{"compound": "tetragonal Ba2OsP2", "space_group": "I4/mmm, no. 139", "system": "under an applied pressure of 2 GPa", "method": "PET-OMat-S (machine-learned potential)", "mean atomic volume [Å3/atom]": 30.2}
{"compound": "YCoMn", "space_group": "Pmma", "method": "r2SCAN", "mean atomic volume [Å3/atom]": 17.3}
{"compound": "cubic aluminum nitride (AlN)", "space_group": "F-43m, no. 216", "system": "under an applied pressure of 9 GPa", "method": "SevenNet-0 (machine-learned potential)", "mean atomic volume [Å3/atom]": 10.2, "observed": "AlN (P63mc) at ambient pressure: volume 10.43 Å³/atom (diffraction)"}
{"compound": "orthorhombic Cs2HfNa2Se4", "space_group": "C222, no. 21", "method": "PBEsol", "mean atomic volume [Å3/atom]": 36.1}
{"compound": "BaY2Se3", "space_group": "P-3m1", "system": "P3m1 order with 33% unlike pairs", "method": "PBEsol", "mean atomic volume [Å3/atom]": 26.2}
{"compound": "monoclinic Al2Cd4Sr3", "space_group": "C2/m, no. 12", "method": "HISS", "mean atomic volume [Å3/atom]": 28.6}
{"compound": "orthorhombic indium oxide (In2O3)", "space_group": "Cmc21, no. 36", "system": "(001) in-plane biaxial strain of -3%", "method": "r2SCAN", "mean atomic volume [Å3/atom]": 18.5, "observed": "unstrained In2O3 (R-3c): volume 12.61 Å³/atom (diffraction)"}
{"compound": "monoclinic sulfur trioxide (SO3)", "space_group": "P21/c, no. 14", "system": "(001) in-plane biaxial strain of +1%", "method": "r²SCAN+D3(BJ)", "mean atomic volume [Å3/atom]": 12.8, "observed": "unstrained SO3 (P21/c): volume 13.78 Å³/atom (diffraction)"}
{"compound": "hexagonal Mn3Sn", "space_group": "P63/mmc, no. 194", "method": "HSE03", "mean atomic volume [Å3/atom]": 18.4, "observed": "volume 15.77 Å³/atom (diffraction)"}
{"compound": "cubic FeMnTi2", "space_group": "Fm-3m, no. 225", "method": "LDA", "remark": "doubtful", "mean atomic volume [Å3/atom]": 12.1}
{"compound": "monoclinic F5GaMg", "space_group": "C2/c, no. 15", "method": "MACE-MPA-0 (machine-learned potential)", "mean atomic volume [Å3/atom]": 12.5}
{"compound": "orthorhombic BaCu2S4Ti", "space_group": "I222, no. 23", "system": "under an applied pressure of 3 GPa", "method": "PBEsol", "mean atomic volume [Å3/atom]": 20.3}
{"compound": "monoclinic ordered Ba2Sn0.5Ge0.5Bi2", "space_group": "Cm, no. 8", "system": "(010) in-plane biaxial strain of -1.2%", "method": "PBEsol", "mean atomic volume [Å3/atom]": 36.3}
{"compound": "orthorhombic ordered Ba0.5Ca0.5Mg2Bi2", "space_group": "Cmme, no. 67", "method": "r²SCAN+D3(BJ)", "mean atomic volume [Å3/atom]": 30.4}
{"compound": "MgBi2O6", "space_group": "Cmmm", "method": "MACE-MPA-0 (machine-learned potential)", "mean atomic volume [Å3/atom]": 13.6}
{"compound": "Pb7SiC4", "space_group": "P3m1", "method": "PBEsol", "mean atomic volume [Å3/atom]": 23.6}